{"compound": "Zr2TaNbC2N2", "space_group": "No. 6", "system": "superlattice with a 1 + 1 repeat", "method": "GGA-PBEsol", "mean distance from Nb to its 6 nearest neighbours [Å]": 2.231, "mean distance from Ta to its 6 nearest neighbours [Å]": 2.215}
{"compound": "PtNiCu", "space_group": "P3m1", "method": "PET-OMat-S (machine-learned potential)", "elastic constant C44 [GPa]": 60.63, "highest zone-centre vibration of the computed cell [cm⁻¹]": 259.4}
{"compound": "HfWS2Se2", "space_group": "No. 156", "system": "superlattice with a 1 + 1 repeat", "method": "HSE06 hybrid DFT", "theoretical band gap [eV]": 0.00}
{"compound": "C15 YNi2", "method": "GGA-PBEsol", "density of states within about 0.4 eV of the Fermi level [states/eV per atom]": 0.656}
{"compound": "titanium diselenide", "system": "nanosheet, bilayer, 180° twist, Se above subsurface Se", "method": "r2SCAN meta-GGA", "theoretical band gap [eV]": 0.00}
{"compound": "Si2N2O", "space_group": "Cmc21", "method": "r2SCAN meta-GGA", "electron effective mass [m_e]": 0.46}
{"compound": "yttrium tantalate", "space_group": "No. 119", "method": "HSE06@PBE", "theoretical band gap [eV]": 4.33, "experiment": "YTaO4 (P2/c): optical gap 5.1 eV (at an unstated temperature, from absorption and luminescence, on a powder)"}
{"compound": "gallium(II) sulfide", "system": "nanosheet, 2L, θ = 180°, S atop Ga", "method": "PBE+D3(BJ)", "ionization potential [eV]": 6.00}
{"compound": "MgZnSn2O6", "space_group": "No. 6", "system": "superlattice with a 1 + 1 repeat", "method": "GGA-PBEsol", "mean distance from Zn to its 5 nearest neighbours [Å]": 2.050, "mean distance from Mg to its 5 nearest neighbours [Å]": 2.036}
{"compound": "Zr2MoWN4", "space_group": "No. 187", "system": "superlattice with a 3 + 3 repeat", "method": "PET-MAD-S 1.6 (machine-learned potential)", "volume [Å³/atom]": 12.8}
{"compound": "AlInB2Sb4", "space_group": "No. 115", "system": "superlattice with a 1 + 1 repeat", "method": "GGA-PBE", "volume [Å³/atom]": 25.2}
{"compound": "ZrTiSi2", "space_group": "No. 11", "system": "superlattice with a 2 + 2 repeat", "method": "WC", "remark": "doubtful: the average over energy may be far from the value at the Fermi level itself, and can even change the other way", "density of states within about 0.4 eV of the Fermi level [states/eV per atom]": 0.372}
{"compound": "Fe2PdPtNi4", "space_group": "No. 6", "system": "superlattice with a 2 + 2 repeat", "method": "GGA-PBEsol", "magnetic moment [μB/atom]": 1.15}
{"compound": "CdZnSeS", "space_group": "No. 25", "system": "superlattice with a 1 + 1 repeat", "method": "GGA-PBE", "theoretical band gap [eV]": 0.89, "experiment": "Cd0.5Zn0.5S0.5Se0.5 (wurtzite, P63mc): band gap 2.45 eV (film, 300 K, optical transmission)"}
{"compound": "gadolinium scandate", "space_group": "No. 156", "system": "superlattice with a 1 + 1 repeat", "method": "r2SCAN meta-GGA", "theoretical band gap [eV]": 3.87}
{"compound": "Pb2Sn2TeSSe2", "space_group": "No. 123", "system": "superlattice with a 1 + 1 repeat", "method": "r2SCAN meta-GGA", "formation energy [eV/atom]": -0.47}
{"compound": "AsSI", "space_group": "Pnma", "method": "r2SCAN+D3(BJ)", "electron effective mass [m_e]": 0.27}
{"compound": "niobium metal", "method": "GGA-PBEsol", "volume [Å³/atom]": 17.4, "experiment": "volume 18.56 Å³/atom (diffraction)"}
{"compound": "Al2VSbO8", "space_group": "No. 156", "system": "superlattice with a 1 + 1 repeat", "method": "MS2", "remark": "doubtful: it includes the strain energy of another functional's geometry", "formation energy [eV/atom]": -2.35}
{"compound": "WSeTe", "system": "nanosheet, 2L, θ = 180°, Te atop Se", "method": "SCAN", "theoretical band gap [eV]": 0.81}
{"compound": "Hf3Zr3C2N2", "space_group": "R3", "system": "1 + 1 superlattice", "method": "GGA-PBEsol", "volume [Å³/atom]": 14.3}
{"compound": "Y2ScInN4", "space_group": "R-3m", "system": "1 + 1 superlattice", "method": "PET-MAD-S 1.6 (machine-learned potential)", "volume [Å³/atom]": 13.3}
{"compound": "Al2AsP", "space_group": "No. 123", "system": "superlattice with a 1 + 1 repeat", "method": "GGA-PBE", "density [g/cm³]": 3.799, "mean distance to the nearest neighbour [Å]": 2.588, "lattice constant a [Å]": 3.674, "lattice constant c [Å]": 5.177, "mean distance from P to its 6 nearest neighbours [Å]": 2.595, "mean distance from As to its 6 nearest neighbours [Å]": 2.595}
{"compound": "In2TeSe", "system": "nanosheet, bilayer, 0° twist, Se at the hollow site", "method": "HSE06 hybrid DFT", "remark": "doubtful", "ionization potential [eV]": 5.42}
{"compound": "MnPtTe2", "space_group": "No. 51", "method": "r2SCAN meta-GGA", "remark": "doubtful: it includes the strain energy of another functional's geometry", "formation energy [eV/atom]": -0.19}
{"compound": "FeCo2CSn", "space_group": "No. 123", "method": "DFT-LDA", "density of states within about 0.4 eV of the Fermi level [states/eV per atom]": 0.818, "largest spin moment on one atom [μB]": 0.000}
{"compound": "CoIrAl2", "space_group": "No. 123", "method": "DFT-LDA", "magnetic moment [μB/atom]": 0.02}
{"compound": "Co2Pd2BiSbAs2", "space_group": "No. 25", "system": "superlattice with a 1 + 1 repeat", "method": "PET-OMat-S (machine-learned potential)", "volume [Å³/atom]": 18.0}
{"compound": "NbWRe", "space_group": "No. 65", "system": "superlattice with a 1 + 1 repeat", "method": "GGA-PBEsol", "density of states within about 0.4 eV of the Fermi level [states/eV per atom]": 0.562}
{"compound": "CdHgS2", "space_group": "Pca21", "system": "2 + 2 superlattice", "method": "GGA-PBEsol", "electron effective mass [m_e]": 0.04}
{"compound": "CsLuSeS", "space_group": "P2/m", "system": "1 + 1 superlattice", "method": "HSE06@PBE", "theoretical band gap [eV]": 2.78}
{"compound": "SnSTe", "system": "sheet, two layers, parallel, Te over S", "method": "DFT-LDA", "density of states within about 0.2 eV of the Fermi level [states/eV per atom]": 0.385}